Simulation summary

- Ga2GeMgN4 (I-42m): TM cell volume per atom 11.6 Å3/atom
- AgAlMg2Te4 (I-42m), under an applied pressure of 1.5 GPa: PET-MAD-S 1.6+D3(BJ) (machine-learned potential) cell volume per atom 30.5 Å3/atom
- Rb2ZnSnTe4 (I-42m): r2SCAN meta-GGA cell volume per atom 36.0 Å3/atom
- Ti2MoCN2 (I4/mmm): DFT-LDA cell volume per atom 9.4 Å3/atom
- F6InNaRb2 (I4/m), +3.6% (110) biaxial strain: PET-MAD-S 1.6 (machine-learned potential) cell volume per atom 17.1 Å3/atom
- Mg2CdZn3S6 (P3m1): N12 cell volume per atom 16.7 Å3/atom
- palladium (Fm-3m), -0.75% (111) biaxial strain: DFT (PBEsol) cell volume per atom 14.5 Å3/atom; vs experiment: unstrained Pd (Fm-3m): volume 14.75 Å³/atom (diffraction)
- full-Heusler AlFe2Nb (Fm-3m): HSE06 hybrid DFT cell volume per atom 12.5 Å3/atom
- HgSe3Zn2 (Imm2): PET-OMAD-S+D3(BJ) (machine-learned potential) cell volume per atom 23.5 Å3/atom
- GaLaPd2 (R-3m): r2SCAN meta-GGA cell volume per atom 20.7 Å3/atom
- Cd3SSe2 (I-4m2): DFT-LDA cell volume per atom 26.5 Å3/atom
- Ba2P (I4/mmm): DFT-LDA cell volume per atom 32.3 Å3/atom